{"formula": "rhombohedral YBiAl2O6", "sg": "#146", "xc": "HSE06", "calculated band gap [eV]": 4.3}
{"formula": "monoclinic AgCuHgI2Br2", "sg": "#5", "xc": "DD-r2SCANH with spin-orbit coupling", "calculated band gap [eV]": 1.9}
{"formula": "trigonal LiTh2N3", "sg": "#164", "xc": "r2SCAN", "calculated band gap [eV]": 1.8}
{"formula": "monoclinic NaLiBe2F6", "sg": "#15", "xc": "HSE06", "calculated band gap [eV]": 10.2}
{"formula": "orthorhombic MoCoP", "sg": "#62", "xc": "r2SCAN", "calculated band gap [eV]": 0.0}
{"formula": "rhombohedral AgSc(CO3)2", "sg": "#148", "xc": "HSE06", "calculated band gap [eV]": 4.8}
{"formula": "rhombohedral Zn3BeTe4", "sg": "#160", "xc": "r2SCAN+rVV10", "calculated band gap [eV]": 2.2}
{"formula": "trigonal Ba3Hg2O5", "sg": "#164", "xc": "HSE06", "calculated band gap [eV]": 3.5}
{"formula": "hexagonal Be7P2Se4", "sg": "#194", "xc": "HSE06", "calculated band gap [eV]": 2.1}
{"formula": "orthorhombic UV2O8", "sg": "#50", "xc": "r2SCAN+rVV10", "calculated band gap [eV]": 1.4}
{"formula": "defect chalcopyrite CdGa2S4", "xc": "DD-RSH-CAM with spin-orbit coupling", "calculated band gap [eV]": 3.9, "experiment": "band gap 3.44 eV (298 K, direct; nature of gap disputed, absorption)"}
{"formula": "KLi3TiSe4", "sg": "R3m", "xc": "HSE06", "calculated band gap [eV]": 3.3}
{"formula": "monoclinic KGeBrCl2", "sg": "#11", "xc": "HSE06", "calculated band gap [eV]": 3.9}
{"formula": "tetragonal K2Zn2O(SO4)2", "sg": "#79", "xc": "HSE06", "calculated band gap [eV]": 4.0}
{"formula": "monoclinic SbOCl", "sg": "#14", "xc": "HSE06", "calculated band gap [eV]": 4.2}
{"formula": "rhombohedral Na2TlAgF6", "sg": "#146", "xc": "HSE06", "calculated band gap [eV]": 2.7}
{"formula": "monoclinic CsAlAs2O7", "sg": "#14", "xc": "HSE06", "calculated band gap [eV]": 5.5}
{"formula": "Ba2ScSbO6", "sg": "Fm-3m", "case": "start: r²SCAN", "xc": "GW (G₀W₀@r2SCAN)", "calculated band gap [eV]": 6.2, "experiment": "band gap 4.2 eV (powder, diffuse reflectance)"}
{"formula": "RhPS", "sg": "Pca21", "xc": "HSE06", "calculated band gap [eV]": 2.2}
{"formula": "monoclinic Nb2O3I2Br2", "sg": "#5", "xc": "HSE06", "calculated band gap [eV]": 1.6}
{"formula": "BeBrCl", "sg": "Cmmm", "xc": "HSE06", "calculated band gap [eV]": 5.5}
{"formula": "PbB2O4", "sg": "R-3", "xc": "HSE06", "calculated band gap [eV]": 4.7}
{"formula": "SbAsO2F2", "sg": "P-1", "xc": "HSE06", "calculated band gap [eV]": 4.9}
{"formula": "orthorhombic HgCdTi2O6", "sg": "#31", "xc": "HSE06", "calculated band gap [eV]": 3.1}
{"formula": "tetragonal KNa4InO4", "sg": "#111", "xc": "r2SCAN", "calculated band gap [eV]": 2.3}
{"formula": "cubic SnS", "sg": "#198", "xc": "r2SCAN", "calculated band gap [eV]": 2.0, "experiment": "SnS (phase not stated): band gap 1.1 eV (indirect, bulk)"}
{"formula": "cubic BaPb3Cl8", "sg": "#221", "xc": "an optimally tuned hybrid with spin-orbit coupling", "calculated band gap [eV]": 4.8}
{"formula": "monoclinic Zr2TiSnO8", "sg": "#3", "xc": "HSE06", "calculated band gap [eV]": 4.7}
{"formula": "vacancy-ordered double perovskite Cs2SnBr6", "xc": "r2SCAN+rVV10", "calculated band gap [eV]": 1.7}
{"formula": "orthorhombic La3VC3", "sg": "#63", "xc": "r2SCAN", "calculated band gap [eV]": 0.0}
{"formula": "Y4CdBr12", "sg": "C2/m", "xc": "HSE06", "calculated band gap [eV]": 0.9}
{"formula": "NaBiTi2O6", "sg": "R32", "xc": "HSE06", "calculated band gap [eV]": 3.1, "experiment": "Bi0.5Na0.5TiO3 (rhombohedral perovskite, R3c): band gap 3.3 eV"}